Simulation summary

compound  space group  system  theory  remark  net magnetic moment [μB per atom]  lab value
CdCo3N  Pm-3m  -  r2SCAN  -  0.8  -
infinite-layer NiLaO2  -  -3% biaxial strain in the (100) plane, other dimensions held  WC  -  0.0  -
NiCoTe2O2  P4mm  -1.2% biaxial strain in the (001) plane  PBEsol+SOC  -  0.1  -
Mn3Be3Se4Te2  P3m1  -  LDA  not the ground state  1.1  -
GaZnCoAg  F-43m  on the lattice of IrCoZnGa  MS-PBEl  -  0.4  -
InCd2Co4Mn  Pmmm  -  PBEsol  doubtful  0.8  -
vanadium diselenide (VSe2)  R3m  at 2 GPa  r2SCAN  -  0.3  -
Pd8MoCr  P4/m  -  r2SCAN  not the ground state  0.3  -
CoGdSi3  Fmm2  -  v2-sregTM  -  1.4  -
CoNi3Cu2  P2/m  -  HSE06  -  0.8  -
PrCu2B2  Fmmm  -  SCAN+rVV10  -  0.4  -
iron platinum (FePt)  Pmma  -  HSEsol  -  0.0  FePt (P4/mmm): saturation moment per atom 1.7 μB (magnetization)
Co4W3Nb2  P-3m1  -  PBEsol  doubtful: this method may have relaxed the cell to another structure than the given one  0.2  -
NiPd  Pm-3m  -  r2SCAN+rVV10  -  0.6  -
Li7Ni  Fm-3m  on the lattice of NiAg7  r2SCAN  -  0.0  -
Ir3Mn  P4/mmm  +2.25% biaxial strain in the (110) plane, other dimensions held  PBEsol  not the ground state  0.0  -
GaFe7  I4/mmm  +3% biaxial strain in the (110) plane  r2SCAN+rVV10  -  2.3  -
GaPrSe2  Pm  -  PBEsol  -  0.5  -
AlCoIrTa  R3m  -3% biaxial strain in the (110) plane  LDA  -  0.0  -
MnSn  P6/mmm  -  HSE06  -  2.0  -
paramontroseite vanadium dioxide  -  +1.8% shear strain between [001] and [100]  BEEF-vdW  -  0.3  -
CuNiMn  I4mm  -  PBEsol  -  1.3  -
RuCrZrV  P4mm  on the lattice of TaZrCrRu  WC  -  0.2  -
Fe2LiIO6  R3  on the lattice of LiNi2IO6  r2SCAN+rVV10  -  0.0  -